First-principles data

With LDA, we obtain for chalcopyrite GaLiSe2 a me* of 0.23 m_0.
Calculations on calcite-type CMgO3 with r²SCAN yield a me* of 1.25 m_0.
Calculations on CdZnS2 [R3m] with PET-MAD-S 1.6 (machine-learned potential) (remark: without LO-TO splitting) yield a highest phonon wavenumber at q = 0 (without LO–TO splitting) of 329 cm-1.
With GW (G₀W₀@PBE), we obtain for argutite (GeO2) (starting from the rutile prototype) a calculated direct band gap of 3.615 eV. Experimentally, it has a band gap of 4.68 eV (rutile).
With GLLB-SC, we obtain for BeZn2S3 [P3m1] a calculated bandgap of 4.60 eV.
With GGA-PBEsol, we obtain for rock salt ClCs [Fm-3m] an arithmetic mean of the Voigt and Reuss shear moduli of 6.71 GPa, an E_Hill of 17.48 GPa, an E − E(CsCl-type) of -13.51 meV atom⁻¹, a ν (Hill average) of 0.303 and a longitudinal wave velocity of the polycrystalline aggregate of 2.642 km s⁻¹. In the lab, ClCs (ClCs type, Pm-3m) shows a shear modulus of 10.03 GPa (298 K, Hill average from single-crystal constants, ultrasonic pulse) and a longitudinal speed of sound of 2.82 km/s (286 K, Hill average from single-crystal constants, ultrasonic pulse). In the lab, ClCs (Pm-3m) shows a Young's modulus of 25 GPa and a Poisson's ratio of 0.264 (isotropic value compiled from measured elastic data).
With PET-MAD-S 1.6 (machine-learned potential), we obtain for ordered AlP0.5As0.5 [P-4m2] an atomic volume of 21.7 Å³/atom.
With GGA-PBEsol, we obtain for Mo3Nb [P2/m] a min. optical phonon freq. at Γ (imag. as negative) of 178.0 cm-1, an electron-phonon coupling constant λ of 0.273 and a mean free path le of conduction electrons at 300 K of 18.05 nm.
With GGA-PBEsol, we obtain for AlH3 [R-3c] (at 20 GPa) an incompressibility of 118 GPa. As measured, AlH3 (R-3c) at ambient pressure has a bulk modulus of 47.9 GPa (298 K, DAC XRD compression).
With GGA-PBEsol, we obtain for RhRu5 [P-6m2] an out-of-plane (c-axis) ρλ product of 5.278 10⁻¹⁶ Ω m².
With PW91, we obtain for NiTe [P63/mmc] (on the lattice of PdTe) a magnetization M of 0.00 μB/atom.
Calculations on NaS2Y [R-3m] with r2SCAN+rVV10 yield a calculated bandgap of 2.64 eV. As measured, NaS2Y (R-3m) has an optical gap of 4.01 eV (at room temperature, from photoluminescence excitation spectra, on an Eu-doped single crystal).
Calculations on ordered Ta0.5Nb0.5Ru [P4/mmm] with WC yield a calculated bandgap of 0.00 eV.
Calculations on Bi-I (pressurized to 1 GPa) with PET-OMAD-S (machine-learned potential) yield an atomic volume of 33.5 Å³/atom. As measured, Bi (R-3m) at ambient pressure has a volume of 35.38 Å³/atom (diffraction).
With GLLB-SC, we obtain for ZB InP ((001) biaxial strain, ε = -0.75%) a calculated bandgap of 1.48 eV. When InP (F-43m) is measured, the band gap is 1.3 eV (p-type).
Calculations on HfTiC [R3m] with r2SCAN+D3(BJ) yield an atomic volume of 14.5 Å³/atom.